LiBaAs (space group P-6m2) / GW (G0W0 from PBE) / calculated smallest direct gap: 1.135 eV
TiNbN2 (space group P-6m2) / PET-OMAD-S (machine-learned potential) (remark: without LO-TO splitting) / ω_max(Γ): 626 cm⁻¹
Ga2AlP2N (space group I-4m2) / r²SCAN / calculated energy band gap: 1.05 eV
BeZnS2 (space group R3m) / PET-OMAD-S (machine-learned potential) / cell volume per atom: 16.7 Å³/atom
Al2GaN3 (space group Immm) / PET-OMat-S+D3(BJ) (machine-learned potential) / E_f: -1.00 eV/atom
half-Heusler TiNiSn (space group F-43m), at 5 GPa / PBE / cell volume per atom: 16.9 Å³/atom; vs experiment: TiNiSn (F-43m) at ambient pressure: volume 17.47 Å³/atom (diffraction)
smithsonite (ZnCO3) (space group R-3c), at 5 GPa / PBEsol / calculated energy band gap: 3.73 eV
face-centered cubic hafnium / r²SCAN / cell volume per atom: 22.4 Å³/atom; vs experiment: Hf (P63/mmc): volume 22.38 Å³/atom (diffraction)
InAl2N3 (space group I-4m2), -4.5% biaxial strain in the (001) plane / GLLB-SC (remark: doubtful) / mh* (harmonic average over directions): 0.556 m_e
3C-silicon carbide (space group F-43m) / PET-OMAD-S (machine-learned potential) / cell volume per atom: 10.3 Å³/atom; vs experiment: volume 10.35 Å³/atom (diffraction)
zinc-blende beryllium telluride, under an applied pressure of 2 GPa / GW (G0W0 from LDA) / calculated energy band gap: 2.68 eV; vs experiment: BeTe (F-43m) at ambient pressure: band gap 2.8 eV (indirect)
LaRu2Si2 (space group I4/mmm) / PBEsol / cell volume per atom: 17.4 Å³/atom
NaScSe2 (space group R-3m) / PBEsol / ΘD (elastic): 311.9 K
zinc germanium nitride (space group R-3m) / vdW-DF-C09 / average electron effective mass: 0.41 m_e
GaAlP2 (space group P3m1), +2% uniaxial strain along [0001], other dimensions held / PET-OMat-S (machine-learned potential) / strain energy: 4.305 meV/atom / longitudinal stress in uniaxial tension (+) or compression (−): 3.266 GPa
Cs2AuSbCl6 (space group Fm-3m) / PET-OMat-S (machine-learned potential) / E_f: -1.35 eV/atom
CoCuAl3 (space group P3m1) / PBEsol / incompressibility: 134 GPa
hexagonal vanadium diboride / r²SCAN / density of states within about 0.2 eV of the Fermi energy: 0.380 states/eV per atom / Fermi velocity averaged over the Fermi surface: 5.106 10⁵ m/s / ħω_p (directional average): 6.151 eV / ħω_p,ab: 5.787 eV / Drude plasma energy ħω_p along the c axis: 6.820 eV / mean ρ0 × λ over crystal directions: 7.235 10⁻¹⁶ Ω m²
hcp yttrium (space group P63/mmc) / PBEsol / density: 4.722 g/cc / average nearest-neighbor distance: 3.482 angstrom / length of lattice vector a: 3.593 angstrom / unit-cell parameter c: 5.593 angstrom / average nearest-neighbor distance at the 12-coordinate Y site: 3.537 angstrom; vs experiment: density 4.5 g/cm³ (hcp, 293 K), a = 3.65 Å (hexagonal)
hexagonal sodium phosphide, biaxially strained by +1% in the (0001) plane / PBEsol (remark: without LO-TO splitting) / ω_max(Γ): 228 cm⁻¹
cubic strontium chloride, -4.5% strain applied along the [111] axis / PBEsol / length of lattice vector a: 6.883 angstrom / density: 3.238 g/cc / average nearest-neighbor distance: 2.908 angstrom / minimum first-shell coordination distance d_min of Cl: 2.908 angstrom / longest center-to-vertex distance in the Cl coordination polyhedron: 3.005 angstrom / average transverse strain: 1.769 %; vs experiment: unstrained SrCl2 (Fm-3m): density 3.094 g/cm³; unstrained SrCl2 (cubic, Fm-3m): a = 7 Å
Ag2InAu (space group P4/mmm) / LDA / E_f: -0.11 eV/atom
zinc-blende ZnS / PBEsol (remark: without LO-TO splitting) / ω_max(Γ): 281 cm⁻¹; vs experiment: highest zone-centre phonon 278 cm⁻¹ (at 16 K, by Raman scattering)
fluorite-type AuIn2, biaxially strained by +1% in the (111) plane / r²SCAN / density of states within about 0.2 eV of the Fermi energy: 0.335 states/eV per atom / Fermi velocity averaged over the Fermi surface: 11.87 10⁵ m/s / mean in-plane stress σ∥ (positive = tensile): 0.873 GPa